tetragonal BaPbCu2O4 [I4mm] by r2SCAN => atomic volume 15.1 Å^3/atom
trigonal ferric vanadate (FeVO4) [P31c] by r2SCAN+U => atomic volume 22.1 Å^3/atom [experimental value: FeVO4 (Cmcm): volume 11.86 Å³/atom (diffraction)]